First-principles data

## monoclinic AgP₈I [P2₁/m, #11]
HSE results
calculated VBM–CBM gap: 0.90 eV

## orthorhombic La₂BeO₄ [Pnma, #62]
r²SCAN results
high-frequency relative permittivity: 3.86
min. optical phonon freq. (Γ point): 40 cm⁻¹
ω_max(Γ) with LO–TO splitting: 852 cm⁻¹
average frequency ω_avg of the polar lattice vibrations: 169 cm⁻¹

## K5Pd2As2 [Cmcm]
r²SCAN+rVV10 results
calculated VBM–CBM gap: 0.00 eV

## trigonal Ti₃Ta₂S₇ [P3m1, #156]
r²SCAN+D4 results
E_form: -1.44 eV/atom

## hexagonal Ca₂Mg₃Ag [P6₃/mmc, #194]
r²SCAN, for the best-conducting or the mean polarisation results
lowest plasmon excitation energy (polarization-averaged or polarized along the best-conducting direction): 9.64 eV

## monoclinic ScAlTa₂O₈ [Cm, #8]
r²SCAN results
crystallographic density Dx: 6.11 g cm⁻³
signed distance to the hull of all other phases (positive above): 51 meV per atom
cohesion energy: 7.15 eV/atom

## MgCu2-type BaPt₂
r²SCAN results
α_sol (flat surface): 47 %
quasi-static Q_LSPR (−ε1/ε2) at 633 nm: 0.00
optical reflectivity at a wavelength of 633 nm: 57 %
visible light transmittance of a film 10 nm thick: 19 %
reflectance difference between polarizations at 633 nm: 0 points
plasma frequency anisotropy ωp,mid/ωp,max along the principal axes: 1

## tetragonal Re₃BeAlSi₄ [P4/nmm, #129]
r²SCAN results
crystallographic density Dx: 10.26 g cm⁻³
cohesion energy: 5.86 eV/atom
total density of states (TDOS) at EF: 0.07 per eV per atom

## tetragonal Sc₂O₂ICl [P4mm, #99]
r²SCAN+D4, averaged at 300 K results
direction-averaged hole mass: 0.59 m₀

## Li3CuS2 [P-4m2], temperature: 300, bands: hse06, carriers: holes, doping: 19
AMSET (r²SCAN's bands fitted to HSE06's, with spin-orbit coupling) results
μh (AMSET, 300 K): 17 cm2/V·s
second-best-axis μp at 300 K computed with AMSET: 18 cm2/V·s
ratio of POP to total scattering rate for holes in the pristine crystal at T = 300 K: 96 %
polar optical phonon scattering rate of holes in the pure crystal at 300 K: 89.9 per ps
AMSET-calculated mobility at 300 K for a hole concentration of 10¹⁹ cm⁻³: 16 cm2/V·s
hole conductivity σp from AMSET (10¹⁹ holes/cm³, 300 K): 26 S/cm

## hexagonal RbHg₃ [P6₃/mmc, #194]
r²SCAN results
V/N: 33.1 Å3/atom

## Ge5Te4I2 [Cm]
optB88-vdW results
E_form: -0.16 eV/atom

## monoclinic SmBiNb₂O₈ [C2, #5]
r²SCAN results
ε(0): 36.4

## tetragonal BaAgSeF [P4/nmm, #129]
r²SCAN+rVV10 results
V/N: 22.0 Å3/atom

## trigonal BaAg₂Se₂ [P3̄m1, #164]
HSE results
calculated smallest direct gap: 1.61 eV

## Ti2SbS [P63/mmc]
r²SCAN results
resistivity ρ at 300 K: 32.6 micro-ohm cm

## rhombohedral Sr₂SeS [R3̄m, #166]
a calculation of effective masses (r²SCAN on HSE06's structure, without spin-orbit coupling) results
direction-averaged hole mass: 0.90 m₀
electron density-of-states effective mass: 1.02 m₀
minimum directional electron effective mass: 0.41 m₀
m*e along the heaviest axis: 0.42 m₀
energy of the next band above the CBM at the same k-point, relative to the CBM: 2.75 eV
valence-band DOS effective mass: 1.45 m₀

## demicheleite-(Br) (BiSBr)
r²SCAN+D4 results
V/N: 27.8 Å3/atom
experimental value: volume = 26.00 Å³/atom (diffraction)

## hexagonal KTaTe₂ [P6₃/mmc, #194], temperature: 600, bands: hse06, doping: 20
Boltzmann transport at a constant relaxation time (r²SCAN's bands fitted to HSE06's, with spin-orbit coupling) results
p-type Seebeck coefficient S (CRTA, p = 10²⁰ cm⁻³, T = 600 K): 124 uV/K
hole conductivity effective mass m*c (p = 10²⁰ cm⁻³, T = 600 K): 0.41 m₀
p-type Nv*K* at 600 K and a carrier density of 10²⁰ cm⁻³: 1.4
maximum p-type power factor at 600 K (τ = 10 fs): 11.7 μW/(cm K²)
best-axis power factor S²σ at optimal hole doping at 600 K for a relaxation time of 10 fs: 17.2 μW/(cm K²)
p-type power factor anisotropy at 600 K (best-axis peak over worst-axis value at the same doping): 11.3

## tetragonal ZnBeSe₂ [I4̄2d, #122]
HSE results
calculated smallest direct gap: 3.61 eV

## tetragonal Li₂MgBr₄ [I4̄2m, #121]
r²SCAN+rVV10 results
magnetic moment per atom: 0.00 μB per atom

## hexagonal SrCO₃ [P6₃mc, #186]
r²SCAN, of the electrons alone, at long wavelengths results
real part of the refractive index: 1.628
birefringence: 0.151
experimental value: SrCO3 (Pnma): refractive index = 1.61 (at 589 nm); SrCO3 (strontianite, Pnma): size of the birefringence = 0.148 (at 589 nm)

## MgBeIn2Te5 [P1]
DD-r²SCANH with spin-orbit coupling results
calculated VBM–CBM gap: 2.10 eV

## CaSnSiS4 [Pnma]
r²SCAN+rVV10 results
calculated Kane parameter Ep for the transition across the lowest direct bandgap: 0.85 eV

## cubic LiSrLaH₆ [F4̄3m, #216]
r²SCAN results
magnetic moment per atom: 0.00 μB per atom

## Tc3B4C [P-6m2], wavelength: 633, thickness: 10
r²SCAN, from the optical spectrum results
intraband plasma energy ħω_p: 5.05 eV

## tetragonal Li₇VN₄ [P4₂/nmc, #137]
r²SCAN results
magnetic moment per atom: 0.00 μB per atom

## monoclinic Nb₂O₅ [C2, #5]
r²SCAN results
crystallographic density Dx: 4.44 g cm⁻³
signed distance to the hull of all other phases (positive above): 10 meV per atom
cohesion energy: 6.75 eV/atom
experimental value: Nb2O5 (phase not stated): density = 4.6 g/cm³ (given as specific gravity), cohesive energy = 6.85 eV per atom (atomization enthalpy at 298 K, from measured heats, thermochemical cycle)

## trigonal Ba₂H₂S [P3̄m1, #164]
time-dependent LDA results
energy loss at the strongest EEL peak by time-dependent density functional theory: 23.9 eV

## orthorhombic Ba₂MgP₂ [Ibam, #72]
r²SCAN results
V/N: 30.1 Å3/atom

## rhombohedral RbVCl₃F₃ [R3m, #160]
r²SCAN+rVV10 results
E_form: -2.31 eV/atom

## eta-Cu₂In
r²SCAN+rVV10 results
E_form: 0.06 eV/atom
experimental value: formation enthalpy = -24 kJ/mol (η)